DFT results

Cu3Pt [Pm-3m] by PET-OMAD-S (machine-learned potential) => vL (polycrystal) 4.509 km s⁻¹, polycrystalline shear wave velocity 2.144 km s⁻¹, Debye temperature from elastic wave velocities 310.9 K
cubic perovskite calcium zirconium trioxide, at 2.5 GPa by DFT (PBEsol) => vL (polycrystal) 8.232 km s⁻¹, polycrystalline shear wave velocity 4.531 km s⁻¹, Debye temperature from elastic wave velocities 630.0 K
ThSi [P63/mmc], started as NiAs type by DFT (PBEsol) => vL (polycrystal) 3.763 km s⁻¹, polycrystalline shear wave velocity 1.796 km s⁻¹, Debye temperature from elastic wave velocities 199.9 K
cubic germanium(II) telluride [No. 225] by PET-MAD-S 1.6 (machine-learned potential) => vL (polycrystal) 3.980 km s⁻¹, polycrystalline shear wave velocity 2.440 km s⁻¹, Debye temperature from elastic wave velocities 268.4 K; vs experiment: GeTe (R3m): longitudinal speed of sound = 2.98 km/s (polycrystal, 300 K, resonant ultrasound), Debye temperature = 166 K (calorimetric, from liquid-helium-range heat capacity); GeTe (rhombohedral, R3m): transverse speed of sound = 1.959 km/s (ceramic, 300 K, ultrasonic flaw detector)
rock-salt lead monosulfide, at 4 GPa by DFT (PBEsol) => vL (polycrystal) 3.898 km s⁻¹, polycrystalline shear wave velocity 2.095 km s⁻¹, Debye temperature from elastic wave velocities 240.7 K; vs experiment: PbS (Fm-3m) at ambient pressure: transverse speed of sound = 2.049 km/s (295 K, Voigt-Reuss-Hill average of measured elastic constants); PbS (NaCl type, Fm-3m) at ambient pressure: Debye temperature = 225 K (calorimetric); PbS (galena, Fm-3m) at ambient pressure: longitudinal speed of sound = 3.77 km/s
zinc-blende germanium carbide by GFN1-xTB (tight binding) => vL (polycrystal) 7.323 km s⁻¹, polycrystalline shear wave velocity 4.379 km s⁻¹, Debye temperature from elastic wave velocities 622.9 K
cubic LaLu₃S₄ [No. 221] by SevenNet-0 (machine-learned potential) => vL (polycrystal) 4.195 km s⁻¹, polycrystalline shear wave velocity 1.930 km s⁻¹, Debye temperature from elastic wave velocities 234.8 K
cubic palladium [No. 225] by SevenNet-0 (machine-learned potential) => vL (polycrystal) 4.423 km s⁻¹, polycrystalline shear wave velocity 1.974 km s⁻¹, Debye temperature from elastic wave velocities 266.1 K; vs experiment: longitudinal speed of sound = 4.68 km/s (polycrystal), transverse speed of sound = 1900 m/s (fcc), Debye temperature = 275 K
rock-salt SnTe [Fm-3m] by r2SCAN+SOC => vL (polycrystal) 3.637 km s⁻¹, polycrystalline shear wave velocity 2.173 km s⁻¹, Debye temperature from elastic wave velocities 224.9 K; vs experiment: longitudinal speed of sound = 3.23 km/s (298 K), transverse speed of sound = 1750 m/s (ultrasonic pulse echo), Debye temperature = 130 K (calorimetric, thermodynamic Debye temperature)
cubic perovskite lead metagermanate by vdW-DF2 => vL (polycrystal) 5.114 km s⁻¹, polycrystalline shear wave velocity 3.071 km s⁻¹, Debye temperature from elastic wave velocities 429.1 K
cubic KCdF3 [Pm-3m] by DFT (PBEsol) => vL (polycrystal) 4.731 km s⁻¹, polycrystalline shear wave velocity 2.322 km s⁻¹, Debye temperature from elastic wave velocities 302.8 K
antifluorite dimagnesium stannide [No. 225] by DFT (PBE) (remark: doubtful) => vL (polycrystal) 4.743 km s⁻¹, polycrystalline shear wave velocity 2.867 km s⁻¹, Debye temperature from elastic wave velocities 316.1 K; vs experiment: Debye temperature = 240 K